[r²SCAN] Li₃YAs₂ (P3̄m1, trigonal): volume = 17.4 Å³/atom
[GGA-PBEsol] LiCd₂InTe₂Se₂ (Fmm2, orthorhombic): volume = 29.9 Å³/atom
[HSE] Fe₆Ni₃Si₂Ge (Imm2, orthorhombic): volume = 11.6 Å³/atom
[HSE] CdZn₄Se₄Te (R3m, rhombohedral): volume = 25.4 Å³/atom
[r²SCAN+rVV10] TaF₂Cl₂ (P2/c, monoclinic), pressurized to 4.5 GPa: volume = 16.3 Å³/atom
[SOGGA] Sc₂FeRuIn₂ (Amm2, orthorhombic): volume = 17.1 Å³/atom
[MACE-MPA-0 (machine-learned potential)] WCo₂Cu (I4/mmm, tetragonal): volume = 12.0 Å³/atom
[HSE] AgBS₂ (I4̄2d, tetragonal): volume = 16.1 Å³/atom
[r²SCAN] TaNbVN₃ (Cm, monoclinic): volume = 10.1 Å³/atom
[r²SCAN] chalcopyrite CuInS2 (I-42d), -3% biaxial strain in the (001) plane: volume = 20.7 Å³/atom [lab value: unstrained CuInS2 (I-42d): volume 21.22 Å³/atom (diffraction)]
[PET-OMAD-S (machine-learned potential)] Ag3Al (P-6m2): volume = 16.3 Å³/atom
[HISS+SOC] Rb₃Sc₂AlSb₃H₃ (R3, rhombohedral): volume = 30.0 Å³/atom